{"compound": "tetragonal silver iodide", "space_group": "P4/nmm", "method": "r²SCAN+D4", "mass density [g/cm3]": 6.13, "energy above the convex hull of competing phases [meV per atom]": -84, "lab value": "AgI (phase not stated): density = 5.68 g/cm³ (298 K)"}
{"compound": "Al3Sn7", "space_group": "C2/m", "method": "r2SCAN", "mass density [g/cm3]": 4.96, "atomization energy per atom [eV per atom]": 3.28, "electronic DOS g(EF) [per eV per atom]": 0.15}
{"compound": "ThOs3B2", "space_group": "P6/mmm", "system": "compare: mixture", "method": "PBEsol against the same mixture", "PBEsol energy relative to the mixture of competing phases [meV per atom]": 32}
{"compound": "rhombohedral NaClF2", "space_group": "R-3m", "method": "HSE06", "calculated VBM–CBM gap [eV]": 4.14}
{"compound": "monoclinic Ga2GeO5", "space_group": "Cc", "method": "r²SCAN+U+rVV10", "total magnetic moment per atom [μ_B/atom]": 0.00}
{"compound": "orthorhombic Nd2CrN2S", "space_group": "Pmmn", "method": "HSE06", "formation energy [eV per atom]": -1.43}
{"compound": "orthorhombic SrLaScO4", "space_group": "Aem2", "system": "spin-restricted", "method": "PBE", "calculated VBM–CBM gap [eV]": 3.79}
{"compound": "trigonal Sc3TeI7", "space_group": "P3m1", "method": "HSE06", "calculated VBM–CBM gap [eV]": 2.43}
{"compound": "tetragonal Cs2MnBrCl4", "space_group": "P4/mmm", "method": "r²SCAN+U+rVV10", "maximum atomic magnetic moment μ_max [μB]": 3.75, "magnetic polarization J [T]": 0.00, "ferromagnetic stabilization energy relative to the lowest competing magnetic order [meV per magnetic atom]": -60}
{"compound": "orthorhombic BiCuSBr2", "space_group": "Cmcm", "method": "optB86b-vdW", "cell volume per atom [Å3/atom]": 23.6}
{"compound": "Be7P2Se4", "space_group": "P-4m2", "method": "diffusion Monte Carlo on cohesion (with LDA's fixed nodes, against r²SCAN)", "DMC correction to the cohesive energy [eV per atom]": -0.20}
{"compound": "orthorhombic CaNiGe", "space_group": "Pnma", "method": "r2SCAN", "cell volume per atom [Å3/atom]": 17.8}
{"compound": "LaFeCoB2", "space_group": "I-4m2", "method": "r2SCAN", "cell volume per atom [Å3/atom]": 13.4}
{"compound": "rhombohedral Na2Ti3Br8", "space_group": "R-3m", "method": "r²SCAN+rVV10", "cell volume per atom [Å3/atom]": 27.5}
{"compound": "NbFe4Al5", "space_group": "C2/m", "method": "r2SCAN", "calculated VBM–CBM gap [eV]": 0.34}
{"compound": "CsBa2GaTe4", "space_group": "I-42m", "method": "r2SCAN", "calculated minimum direct energy gap [eV]": 2.06}
{"compound": "hexagonal YTaVB6", "space_group": "P6mm", "method": "PBE", "formation energy [eV per atom]": -0.71}
{"compound": "EuPt2", "space_group": "P63/mmc", "method": "r2SCAN", "cell volume per atom [Å3/atom]": 19.5, "lab value": "EuPt2 (Fd-3m): volume = 18.59 Å³/atom (diffraction)"}
{"compound": "monoclinic Rh2AsSe3", "space_group": "P2_1", "method": "r²SCAN+rVV10", "mass density [g/cm3]": 8.01, "energy above the convex hull of competing phases [meV per atom]": 31, "atomization energy per atom [eV per atom]": 4.37, "electronic DOS g(EF) [per eV per atom]": 0.52}
{"compound": "orthorhombic Na2NiO2", "space_group": "Cmc2_1", "system": "spin-restricted", "method": "r²SCAN+rVV10", "formation energy [eV per atom]": -1.41}
{"compound": "orthorhombic RbCo2F7", "space_group": "Amm2", "method": "r²SCAN+U", "formation energy [eV per atom]": -2.34}
{"compound": "trigonal SrMg2N2", "space_group": "P-3m1", "method": "r²SCAN+rVV10", "formation energy [eV per atom]": -0.93}
{"compound": "tetragonal ScTa2C3", "space_group": "I4/mmm", "method": "PBEsol", "total magnetic moment per atom [μ_B/atom]": 0.00}
{"compound": "Cu2Mn4Se5", "space_group": "Cm", "method": "r2SCAN", "total magnetic moment per atom [μ_B/atom]": 0.00}